Na<sub>2</sub>S (space group P-62m), compare: structure by DFT (PBE) -> volume per atom (PBE) 21.53 Å^3/atom, ΔE<sub>f</sub> (PBE) -1.038 eV per atom [lab value: Na2S (Fm-3m): volume 23.39 Å³/atom (diffraction); Na2S (cubic, Fm-3m): formation enthalpy -372 kJ/mol (298 K)]
Sc3CNF2 (space group P21/m), compare: mixture by DFT (PBE) -> volume per atom (PBE) 13.28 Å^3/atom, ΔE<sub>f</sub> (PBE) -2.278 eV per atom
ZnAl<sub>2</sub>Se<sub>4</sub> (space group Amm2), compare: structure by DFT (PBE) -> volume per atom (PBE) 24.78 Å^3/atom, ΔE<sub>f</sub> (PBE) -0.791 eV per atom [lab value: ZnAl2Se4 (I-4): volume 23.58 Å³/atom (diffraction)]
NaCuS (space group P4/nmm), compare: mixture by DFT (PBE) -> volume per atom (PBE) 17.07 Å^3/atom, ΔE<sub>f</sub> (PBE) -0.625 eV per atom
Au6SeS3 (space group P1), compare: mixture by DFT (PBE) -> volume per atom (PBE) 26.42 Å^3/atom, ΔE<sub>f</sub> (PBE) -0.069 eV per atom
PdZrF6 (space group R-3), compare: mixture by DFT (PBE) -> volume per atom (PBE) 18.20 Å^3/atom, ΔE<sub>f</sub> (PBE) -2.730 eV per atom, largest local magnetic moment in PBE 1.40 μB
(S4)(PF6)2 (space group C2/m), compare: mixture by DFT (PBE) -> volume per atom (PBE) 19.32 Å^3/atom, ΔE<sub>f</sub> (PBE) -1.942 eV per atom
KNi<sub>2</sub>P<sub>2</sub> (space group I4/mmm), compare: structure by DFT (PBE) -> volume per atom (PBE) 18.97 Å^3/atom, ΔE<sub>f</sub> (PBE) -0.516 eV per atom
TmRu<sub>3</sub>B<sub>2</sub> (space group P6/mmm), compare: mixture by DFT (PBE) (remark: 4f levels left out) -> volume per atom (PBE) 13.09 Å^3/atom, ΔE<sub>f</sub> (PBE) -0.474 eV per atom [lab value: volume 12.97 Å³/atom (diffraction)]
Ti<sub>6</sub>Nb<sub>7</sub>Mo<sub>3</sub>Cu<sub>2</sub> (space group P4mm), compare: mixture by DFT (PBE) -> volume per atom (PBE) 16.61 Å^3/atom, ΔE<sub>f</sub> (PBE) -0.050 eV per atom
KAlSi<sub>3</sub>O<sub>8</sub> (space group P3), compare: structure by DFT (PBE) -> volume per atom (PBE) 15.33 Å^3/atom, ΔE<sub>f</sub> (PBE) -2.780 eV per atom [lab value: KAlSi3O8 (sanidine, C2/m): formation enthalpy -3.1616 eV/atom (298.15 K)]
TlBCl<sub>4</sub> (space group P-1), compare: structure by DFT (PBE) -> volume per atom (PBE) 36.37 Å^3/atom, ΔE<sub>f</sub> (PBE) -1.010 eV per atom